Computed values

ZrAuSb [Pnma] / DFT (r2SCAN) / bulk modulus B$_{0}$ 106 GPa
Fe$_{2}$TeSe$_{6}$ [P4$_{2}$/mnm] / DFT (r2SCAN) / ΔE$_{f}$ -0.01 eV atom⁻¹
PdZnIn$_{4}$ [P4/mmm] / DFT-PBEsol / wavenumber of the lowest-lying optical phonon at the Brillouin zone centre (negative if imaginary) 72.81 cm^-1
InAlB$_{2}$P$_{4}$ [P3m1] / PET-MAD-S 1.6 (machine-learned potential) / single-crystal elastic constant C44 41.79 GPa / isotropic Poisson ratio (VRH) 0.265 / Vickers hardness (empirical model) 8.192 GPa / speed of sound (longitudinal, polycrystalline) 6.939 km/s / polycrystalline transverse sound velocity 3.925 km/s / θ$_{D}$ from elastic constants 506.1 K
AlMo3 [Immm] / MACE-MPA-0 (machine-learned potential) (remark: without LO-TO splitting) / highest Γ-point phonon frequency 290 cm^-1
MnGe$_{2}$ [I4/mcm] / MACE-MPA-0 (machine-learned potential) / cell volume per atom 15.3 Å³ per atom
C6H18Cr2N12 [R-3], at 1 GPa / PBEsol+DMFT / maximum dynamically screened moment of a d shell in the paramagnetic state 3.100 μ_B / maximum equal-time d-shell moment 3.259 μ_B
Pb7STe6 [C2/m], -0.5% biaxial strain in the (001) plane / DFT (r2SCAN) / cell volume per atom 33.4 Å³ per atom
Ga2PAs [P4/mmm], on the lattice of In2PAs / vdW-DF3-opt2 / Fermi velocity averaged over the Fermi surface 6.482 10⁵ m/s
1T-TiTe$_{2}$ [P$\bar{3}$m1], +1% uniaxial strain along [11-20], other dimensions held / HSE06+D3(BJ) / theoretical VBM–CBM gap 0.00 eV; vs experiment: unstrained TiTe2 (P-3m1): band gap 0 eV (metallic, no gap)
Cu$_{3}$BiO$_{4}$ [P6$_{3}$/mmc] / rev-vdW-DF2 / density of states N(E) averaged over approximately E$_{F}$ ± 0.4 eV 0.783 states/eV per atom / maximum local spin moment 0.343 μ_B
ScPdGa [P-6m2] / DFT-PBEsol / cell volume per atom 16.9 Å³ per atom
Sr2Ni6Sn [C2/m], -1% uniaxial strain along [100] / SevenNet-l3i5 (machine-learned potential) / strain energy per atom 0.331 meV atom⁻¹ / uniaxial stress σ (positive in tension) -0.642 GPa
In2Ga2Sb3As [R3m] / MS0 / cell volume per atom 30.4 Å³ per atom
LaCo [P6$_{3}$/mmc], -1% biaxial strain in the (0001) plane / HLE17 / density of states N(E) averaged over approximately E$_{F}$ ± 0.2 eV 0.878 states/eV per atom / Fermi velocity averaged over the Fermi surface 2.263 10⁵ m/s / spin polarisation of the electronic states near the Fermi level -45.48 % / maximum local spin moment 1.171 μ_B
Al8AsP3Sb4 [C2] / DFT-PBEsol / cell volume per atom 24.8 Å³ per atom